First-principles data

PET-MAD-S 1.6 (machine-learned potential) predicts that CaLaSe2 in P4/mmm (+1.5% biaxial strain in (001), no Poisson relaxation) has an energy relative to the unstrained cell of 6.432 meV/atom and a mean in-plane stress, positive in tension of 2.398 GPa.
HSE06 gives Sn2Ge3STe4 in C2/m a computed band gap of 0.42 eV.
PBEsol gives Rh4IrPtAl6 in P4/mmm a computed band gap of 0.00 eV.
PET-OMat-S (machine-learned potential) predicts that CoCuAs in F-43m has a lowest optical phonon at the zone centre (negative if imaginary) of 181.9 cm⁻¹.
MACE-MPA-0 (machine-learned potential) gives Mn3Pt4In in I4/mmm (remark: not the ground state) a lowest optical phonon at the zone centre (negative if imaginary) of 75.61 cm⁻¹.
r²SCAN predicts that Cd3Pb2Se3TeS in Cm has a computed band gap of 1.54 eV.
PET-OMat-S (machine-learned potential) gives Sr2BiI in P4/mmm an elastic constant C44 of 9.52 GPa, a Poisson's ratio (Hill average) of 0.267, a longitudinal speed of sound in a polycrystal of 2.851 km/s, a transverse speed of sound in a polycrystal of 1.607 km/s and an elastic Debye temperature of 155.3 K.
SCAN predicts that KCdCO3F in P-6m2 (remark: doubtful) has a hole mass (harmonic mean over directions) of 5.947 m_e.
PBEsol predicts that Bi2AlS4I in C2/m (+2% biaxial strain in (001), no Poisson relaxation) has a median energy of the optical transitions of 3.711 eV, an energy relative to the unstrained cell of 6.004 meV/atom and a mean in-plane stress, positive in tension of 1.874 GPa.
HSE06 predicts that ordered Cd0.5Zn0.5Se0.25Te0.75 in Pmm2 has a density of 5.575 g/cm³, a mean distance to the nearest neighbour of 2.635 Å, a lattice constant a of 4.389 Å, a lattice constant b of 8.835 Å and a lattice constant c of 6.278 Å.
r²SCAN+D3(BJ) predicts that alpha-As2Te3 in C2/m (biaxial ε∥ = -2.4%, (100) plane) has a volume of 28.1 Å³ per atom. Experimentally, unstrained As2Te3 (C2/m) has a volume of 28.35 Å³/atom (300 K, diffraction).
rVV10 predicts that C10H10F6ClN2P in C2/m (remark: doubtful) has a hole mass (harmonic mean over directions) of 6.334 m_e.
r²SCAN gives CuGeF4 in C2/c (at a pressure of 3 GPa) a largest spin moment on one atom of 0.761 μB.
r²SCAN+rVV10 predicts that PdCrSe4 in P2/m (ferromagnetic (010) planes stacked antiferromagnetically) has a density of states within about 0.4 eV of the Fermi level of 0.418 states/eV per atom and a largest spin moment on one atom of 2.883 μB.
PET-OMat-S+D3(BJ) (machine-learned potential) predicts that Ca2PbBr6 in P-31m has a volume of 33.2 Å³ per atom.
LDA predicts that V5IrSi2 in P-4m2 has a density of states within about 0.2 eV of the Fermi level of 0.665 states/eV per atom.
HISS gives MgVO3 in R-3 (ferromagnetic (10-10) planes stacked antiferromagnetically) a largest spin moment on one atom of 0.811 μB and an energy relative to the ferromagnetic start of -130.8 meV per V atom.
PET-MAD-S 1.6 (machine-learned potential) predicts that GaSc2N3 in Imm2 has a volume of 13.4 Å³ per atom.
PBEsol+D3 predicts that Rb2SBr4 in I4/mmm (+3% shear strain between [100] and [001]) has a hole mass (harmonic mean over directions) of 4.401 m_e, an energy relative to the unstrained cell of 0.716 meV/atom and a shear stress of 0.224 GPa.
PBEsol gives Si2GeC3 in Cm (biaxial ε∥ = -1.6%, (100) plane) (remark: doubtful) an electron effective mass of 0.41 electron masses.
r²SCAN gives In2GaB2N5 in R3m a lattice constant a of 3.103 Å, a lattice constant c of 38.81 Å, a density of 6.019 g/cm³ and a mean distance to the nearest neighbour of 1.756 Å.
r²SCAN predicts that ScRh4In3 in R-3m (remark: doubtful: the average over energy may be far from the value at the Fermi level itself, and can even change the other way) has a density of states within about 0.2 eV of the Fermi level of 0.485 states/eV per atom.
EAM (force field) gives ordered Ta3W0.5Mo0.5 in I4/mmm a volume of 17.3 Å³ per atom.
r²SCAN-L gives RhPt3 in Pm-3m (biaxial ε∥ = +1.2%, (001) plane) a volume of 15.4 Å³ per atom.
PET-OMat-S (machine-learned potential) gives YPd5Al4 in P4/mmm (in the ScPd5Al4 lattice) a shear modulus (Hill average) of 49.61 GPa, a Young's modulus (Hill average) of 134.1 GPa, an elastic constant C11 of 178.2 GPa, an elastic constant C12 of 136.2 GPa, an elastic constant C13 of 127.4 GPa and an elastic constant C33 of 226.7 GPa.
r²SCAN gives Pd5PbAs in P4/mmm (biaxial ε∥ = -1.6%, (001) plane) (remark: doubtful) a density of states within about 0.2 eV of the Fermi level of 0.360 states/eV per atom and an energy relative to the unstrained cell of 5.256 meV/atom.
vdW-DF2 predicts that ScMnTiSi2 in C2/m has a density of states within about 0.2 eV of the Fermi level of 0.823 states/eV per atom.
LDA gives Ag2HfBr5I in I4mm an electron effective mass of 0.35 electron masses.
PBEsol predicts that CaRuPb2O6 in R-3 has a magnetic moment of 0.14 μB per atom.
PBEsol gives scheelite-type KTcO4 in I41/a (-0.8% biaxial strain in the (001) plane) an energy relative to the unstrained cell of 0.450 meV/atom and a mean in-plane stress, positive in tension of -0.322 GPa.
PBEsol predicts that In2BiS4 in Imma (uniaxially strained by +4.5% along [010], zero transverse strain) (remark: doubtful: the average over energy may be far from the value at the Fermi level itself, and can even change the other way) has a density of states within about 0.4 eV of the Fermi level of 0.260 states/eV per atom.
revTPSS predicts that ScHfSb in P4/nmm has a computed band gap of 0.00 eV.